Calculations on Cr3CaO4 in Pm-3n with DFT-PBE yield a net magnetization of 0.00 Bohr magnetons per atom. Calculations on SrRbCs2Br5 in P21/m with DFT-r2SCAN yield a cell volume per atom of 41.2 Å³ per atom. With DFT-r2SCAN, we obtain for RhPb2 in Fddd a G-modulus of 27 GPa and a modulus of elasticity of 73 GPa. With DFT-r2SCAN, we obtain for SnMgO3 in R3c a cell volume per atom of 11.1 Å³ per atom. Calculations on double perovskite InKCs2F6 with DFT-HSE06 yield a calculated VBM–CBM gap of 7.82 eV. Calculations on HfZrO4 in P-4m2 with DFT-HSE06 yield a calculated smallest valence-to-conduction band separation at the same k-point of 6.04 eV. With DFT-r2SCAN, we obtain for Tc2ZrO6 in P-31m a ΔEf of -2.31 eV atom⁻¹. With DFT-r2SCAN, we obtain for DyLi7S5 in P2/m a ΔEf of -1.68 eV atom⁻¹. Calculations on CsRbTe3 in Cmc21 with r²SCAN+rVV10 yield a ρ of 4.67 g/cm³, an energy relative to competing phases of 12 meV/atom and an energy of cohesion of 2.71 eV atom⁻¹. With DD-r²SCANH with spin-orbit coupling, we obtain for ThXeO4F4 in F-43m a lowest direct band-to-band transition energy minus band gap in DD-r2SCANH of 0.05 eV. With r²SCAN+U, we obtain for K4Mn3F12 in I4/mmm a largest atomic magnetic moment of 3.88 μB, a magnetisation μ0M of 0.00 T and an energy by which FM order is favored over the best competing order of -14 meV per magnetic atom. With r²SCAN+rVV10, we obtain for cubic CaKCl3 a ΔEf of -2.57 eV atom⁻¹. In the lab, CaKCl3 (orthorhombic, Pnma) shows a formation enthalpy of -1244.3 kJ/mol, or -2.5793 eV/atom (298 K). With DFT-r2SCAN, we obtain for BaZnPb in P63/mmc a cell volume per atom of 33.1 Å³ per atom. In experiments on it, the volume is 32.34 Å³/atom (diffraction). Calculations on Fe2MnLi3F12 in I41md with r²SCAN+U yield a cell volume per atom of 10.8 Å³ per atom. Calculations on tetragonal LaVO4 in I41/amd with GW (G₀W₀@r²SCAN) yield a calculated VBM–CBM gap of 5.17 eV. Measurements on LaVO4 (monoclinic monazite, P21/c) find a band gap of 3.5 eV (powder). With DFT-r2SCAN, we obtain for Cd3Pd2Rh2Tb in Pn-3m (remark: 4f moments left out) a net magnetization of 0.00 Bohr magnetons per atom. Calculations on RhO2H in Pmn21 with PBE+D3 yield a ΔEf of -0.89 eV atom⁻¹. With r²SCAN+U, we obtain for Ba4Fe4O9 in Fmmm a largest atomic magnetic moment of 3.91 μB, a magnetisation μ0M of 0.00 T and an energy by which FM order is favored over the best competing order of -174 meV per magnetic atom. With r²SCAN+rVV10, we obtain for BiAs3Te6 in Cm a cell volume per atom of 31.0 Å³ per atom. With a study of an altermagnet's splitting in HSE06 (with r²SCAN+U+rVV10's k-mesh correction), we obtain for Mn2O5S in I41/amd (remark: from a coarse k-mesh) a mean altermagnetic spin-splitting energy calculated with the HSE06 hybrid functional of 0.063 eV. With DFT-PBE, we obtain for Mo2KF7 in P2/m a cell volume per atom of 19.2 Å³ per atom. Calculations on CoMg2H6 in Fm-3m with DFT-r2SCAN yield a largest atomic magnetic moment of 0.41 μB, a magnetisation μ0M of 0.11 T and an absolute value of the spin polarization at EF of 11 %. Calculations on AuSbTe in C2/m with DFT-PBEsol yield a ρ of 9.77 g/cm³ and a Fermi-level density of states of 0.35 per eV per atom. Calculations on Zr2Fe3Si4 in Cmce (no spin) with DFT-r2SCAN yield a ΔEf of -0.49 eV atom⁻¹.